Simulation summary

[DFT-PBEsol] hcp Ni (P6_3/mmc): bulk elastic modulus = 227 GPa [experimental value: Ni (phase not stated): bulk modulus 186.6 GPa (120 K)]
[DFT-PBEsol] MgZn2Se3 (P3m1): bulk elastic modulus = 58 GPa
[rVV10] Ti2SSe2Te (P3m1): bulk elastic modulus = 37 GPa
[SevenNet-l3i5 (machine-learned potential)] CrTiCAs (R3m): bulk elastic modulus = 175 GPa
[SevenNet-0 (machine-learned potential)] VZrCN (R3m): bulk elastic modulus = 239 GPa
[MACE-MPA-0 (machine-learned potential)] MnFePtNi9 (P3m1): bulk elastic modulus = 206 GPa
[SevenNet-0 (machine-learned potential)] Pt3Al7 (Im-3m): bulk elastic modulus = 120 GPa
[DFT-PBE] Ba2TiRuO6 (P4/mmm): bulk elastic modulus = 156 GPa
[DFT-PBE] InGaAlSb3 (Imm2): bulk elastic modulus = 41 GPa
[PET-OMat-S (machine-learned potential)] HfZrN2 (Fdd2): bulk elastic modulus = 237 GPa
[EAM (force field)] Fe2Co3Pt3 (R-3m): bulk elastic modulus = 265 GPa
[MACE-MPA-0 (machine-learned potential)] beta-MoSi2: bulk elastic modulus = 261 GPa [experimental value: MoSi2 (tetragonal, I4/mmm): bulk modulus 193.5 GPa (sample density 6.041 g/cm3, about 97% dense)]
[MACE-MPA-0 (machine-learned potential)] MnMg2S3 (I-4m2): bulk elastic modulus = 53 GPa
[PET-OMat-S (machine-learned potential)] Fe (Fm-3m): bulk elastic modulus = 109 GPa [experimental value: Fe (α, Im-3m): bulk modulus 170 GPa]
[DFT (LDA)] ZnSc2S2Se2 (Cmm2): bulk elastic modulus = 37 GPa
[DFT-PBE] bct Sn (I4/mmm): bulk elastic modulus = 47 GPa [experimental value: bulk modulus 56.65 GPa (body-centered tetragonal, high-pressure phase, extrapolated to zero pressure, diamond anvil XRD)]
[SevenNet-0 (machine-learned potential)] Zn4Te3Se (Pm-3m): bulk elastic modulus = 54 GPa
[DFT (LDA)] antiperovskite Sc3InN (Pm-3m): bulk elastic modulus = 124 GPa
[SevenNet-0 (machine-learned potential)] Rb2Al2SO3 (R-3m): bulk elastic modulus = 63 GPa
[PET-OMAD-S (machine-learned potential)] Ag3Cu3Sn2 (Pm): bulk elastic modulus = 103 GPa
[PBE+D3(BJ)] InTe (R3m): bulk elastic modulus = 24 GPa [experimental value: InTe (I4/mcm): bulk modulus 28.7 GPa (high-pressure diffraction)]
[DFT-PBE] Na2MnFeF6 (C2/m) (remark: not the ground state): bulk elastic modulus = 54 GPa
[GFN1-xTB (tight binding)] Sn3Si5 (P-43m): bulk elastic modulus = 73 GPa
[MACE-MPA-0 (machine-learned potential)] HfCoGe2Si2 (R3m): bulk elastic modulus = 119 GPa